Computed values

monoclinic AgBi₃S₅ (space group C2/m) | r2SCANh | calculated electronic band gap: 1.2 eV; vs lab value: band gap = 0.6 eV (polycrystal, 295 K, diffuse reflectance absorption edge)
cubic ScB₃N₄ (space group P4̄3m), P-43m order | PBEsol | V/N: 8 Å³ per atom
SnGe4Si7 (space group Cm), -2% biaxial strain in the (010) plane | PBEsol | length of lattice vector a: 14.38 Å | b: 3.986 Å | c lattice constant: 9.259 Å | calculated density: 3.944 g/cm3 | average nearest-neighbor distance: 2.369 Å | minimum distance from Si to its nearest neighbors: 2.310 Å
orthorhombic YGeSi (space group Cmcm) | MACE-MPA-0 (machine-learned potential) | shear modulus (VRH average): 45.89 GPa | E_VRH: 113.5 GPa | ν_VRH: 0.237 | polycrystalline longitudinal sound velocity: 5.145 km/s | polycrystalline transverse sound velocity: 3.019 km/s | θD from elastic constants: 362.0 K
rhombohedral Y₂ScCu₉ (space group R3̄m) | SevenNet-0 (machine-learned potential) | c44: 21.77 GPa | ν_VRH: 0.388 | polycrystalline longitudinal sound velocity: 4.365 km/s | polycrystalline transverse sound velocity: 1.867 km/s | θD from elastic constants: 251.8 K
La2InGaC2O2 (space group P3m1) | r2SCAN (remark: without LO-TO splitting) | highest optical phonon frequency at Γ: 600 cm^-1
Rb2MgCdF6 (space group Fm-3m), +1% biaxial strain in the (001) plane | r2SCAN | strain energy: 1.001 meV atom⁻¹ | ⟨σ∥⟩ (tension positive): 1.440 GPa
monoclinic C₄MnNS₅ (space group C2/c), at 1 GPa | HLE17 | calculated smallest direct gap: 1.290 eV
trigonal Ti₂FeF₉ (space group P3̄m1) | r2SCAN | calculated electronic band gap: 0.0 eV
trirutile Ta₂VO₆, -1% biaxial strain in the (100) plane | mBEEF (remark: not the ground state) | V/N: 11 Å³ per atom; vs lab value: unstrained Ta2VO6 (P42/mnm): volume = 11.05 Å³/atom (diffraction)
TaP (space group I41md), -2% uniaxial strain along [001] | LDA | V/N: 15 Å³ per atom
rhombohedral Ti₄C₃O (space group R3̄m) | SevenNet-0 (machine-learned potential) | formation energy per atom: -1.4 eV atom⁻¹
hexagonal yttrium fluoride (space group P6₃/mmc) | HSE06+BSE | exciton binding energy (lowest direct state): 1.566 eV | optical gap (lowest bright exciton): 8.317 eV | refractive index at 589 nm including excitonic effects: 1.710; vs lab value: YF3 (Pnma): refractive index = 1.46 (at 2500 nm)
hexagonal La₁₂PdAuIn₄ (space group P6̄2m), -1.5% biaxial strain in the (0001) plane | r2SCAN | V/N: 32 Å³ per atom
hexagonal MgAu₅ (space group P6̄2m) | LDA (remark: doubtful: it includes the strain energy of another functional's geometry) | formation energy per atom: -0.3 eV atom⁻¹
CoI3 (space group C2/m), +1.6% uniaxial strain along [010] | SCAN+rVV10 | calculated smallest direct gap: 1.095 eV
trigonal SnZr₃Se₆Te₂ (space group P3m1), at 4.5 GPa | r2SCAN+rVV10 | V/N: 25 Å³ per atom
tetragonal Ir₄HgGa₃ (space group P4/mmm) | SCAN | V/N: 14 Å³ per atom
C14 Mo₂Co₃Si, on the lattice of Mn2Co3Si | PET-OMat-S (machine-learned potential) | B0: 244 GPa
orthorhombic BaNiO₂ (space group Cmcm), +2.4% biaxial strain in the (100) plane | HSE06 (remark: doubtful: two programs disagree under PBEsol) | strain energy: 9.332 meV atom⁻¹
orthorhombic KNaTa₂O₆ (space group Amm2), +4.5% biaxial strain in the (001) plane, other dimensions held | HSE06@PBE | calculated electronic band gap: 4.0 eV
orthorhombic tin monoxide (space group Pmn2₁), -1.5% biaxial strain in the (100) plane | r2SCAN+rVV10 | V/N: 18 Å³ per atom; vs lab value: unstrained SnO (P4/nmm): volume = 18.13 Å³/atom (296 K, diffraction)
monoclinic Sr₂MgSn₃ (space group Cm) | r2SCAN+SOC | formation energy per atom: -0.6 eV atom⁻¹
orthorhombic La₄ZnPdN₄ (space group Cmmm) | r2SCAN | formation energy per atom: -1.3 eV atom⁻¹
orthorhombic Nb₂Pd (space group Fmmm) | r2SCAN | polycrystalline transverse sound velocity: 2.615 km/s | θD from elastic constants: 341.8 K
ZrTiCu (space group Cmmm) | PBEsol | θD from elastic constants: 362.6 K
tetragonal SrY₂F₈ (space group P4/mmm) | vdW-DF-C09 | formation energy per atom: -4.3 eV atom⁻¹
rhombohedral Ti₃N₂ (space group R3̄c) | LDA | average DOS within approximately ±0.2 eV of the Fermi level: 0.444 states/eV per atom
C4H8N10O8 (space group P-1) | DD-PBE0 | calculated smallest direct gap: 5.319 eV
trigonal BaMnWO₆ (space group P312) | PBEsol | net spin moment: 0.3 μB/atom
LuScNb2Si2 (space group Ima2) | r2SCAN+SOC (remark: doubtful: it includes the strain energy of another functional's geometry) | energy relative to the P4mm ordering: -3.091 meV atom⁻¹
Ba2Al2O5 (space group P4/mmm) | PBEsol (remark: doubtful) | average electronic part of the relative permittivity: 4.143 | directionally averaged long-wavelength refractive index: 2.035